First-principles data

DFT-PBEsol gives ordered In₀.₂Ga₀.₈N (Cm, monoclinic) a calculated largest E_g near the Fermi energy of 1.007 eV and a calculated HOMO-LUMO gap of 1.007 eV. Experimentally, In0.2Ga0.8N (alloy, P63mc) has a band gap of 2.66 eV (film, 45 nm, band-edge photoluminescence peak). DFT-HSE06 gives a neutral vacancy on the cobalt sublattice in dolomite-type CaCoC₂O₆ (40 atoms per supercell) (remark: doubtful: the result may have an error that comes from the set-up or the analysis) a calculated largest E_g near the Fermi energy of 2.034 eV. DFT-r2SCAN predicts that a neutral V vacancy in TiVO3 (R32) (40-atom cell) (remark: doubtful: the moment doesn't fit the electron count, so bands are partly filled on this k-mesh) has a calculated largest E_g near the Fermi energy of 0.285 eV and a calculated HOMO-LUMO gap of 0.000 eV. DFT-HSE06 gives phosphorus substituting for oxygen in Ba2 In1 O6 Ru1 (Fm-3m, cubic) (site fraction 1/18) (remark: not the ground state) a calculated largest E_g near the Fermi energy of 1.257 eV, a calculated HOMO-LUMO gap of 1.257 eV, a M_tot per cell of 8 μB and a highest spin moment of any atom of 1.796 μB. HISS predicts that Al3 As4 In4 P3 (Cm, monoclinic) has a calculated largest E_g near the Fermi energy of 1.727 eV and a calculated HOMO-LUMO gap of 1.727 eV. r²SCAN+rVV10 predicts that gallium substituting for silicon in N4 Si1 Sn1 Zn2 (Pmn2₁, orthorhombic) (site fraction 1/4) has a calculated largest E_g near the Fermi energy of 1.528 eV and a calculated HOMO-LUMO gap of 0.000 eV. DFT-HSE06 gives sulfur substituting for phosphorus in In1 K3 P2 (C2/c, monoclinic) (site fraction 1/8) a calculated largest E_g near the Fermi energy of 1.239 eV and a calculated HOMO-LUMO gap of 0.000 eV. DFT-HSE06 gives aluminum substituting for mercury (site 2 of 3) in Cd1 Hg3 Te5 Zn1 (C2, monoclinic) (site fraction 1/9) a calculated largest E_g near the Fermi energy of 0.589 eV and a calculated HOMO-LUMO gap of 0.000 eV. PBEsol0 gives vanadium substituting for tin in stannite Cu₂HgSnS₄ (site fraction 1/4) a calculated largest E_g near the Fermi energy of 1.768 eV, a calculated HOMO-LUMO gap of 1.768 eV, a M_tot per cell of 0.999 μB and a highest spin moment of any atom of 1.187 μB. In experiments on undoped Cu2HgSnS4 (I-42m), the band gap is 0.83 eV (powder, UV/Vis/NIR diffuse reflectance). DFT-r2SCAN predicts that Se substituting for O (next to 1 O) in LuO2 (C2/m) (1 in 16) has a calculated largest E_g near the Fermi energy of 3.378 eV and a calculated HOMO-LUMO gap of 3.378 eV. DD-RSH-CAM predicts that alpha-molybdenum trioxide has a calculated largest E_g near the Fermi energy of 4.186 eV and a calculated HOMO-LUMO gap of 4.186 eV. In experiments on it, the band gap is 3.2 eV (orthorhombic alpha-MoO3). PBE0 predicts that manganese(II) oxide (R-3m, rhombohedral) (with -3.6% equibiaxial strain applied parallel to (0001)) has a calculated largest E_g near the Fermi energy of 4.047 eV, a calculated HOMO-LUMO gap of 4.047 eV and a highest spin moment of any atom of 4.488 μB. In the lab, unstrained MnO (Fm-3m) shows a band gap of 3.6 eV (298 K). In the lab, unstrained MnO (NaCl type, rhombohedrally distorted, R-3m) shows an ordered moment of 4.7 μB (for Mn).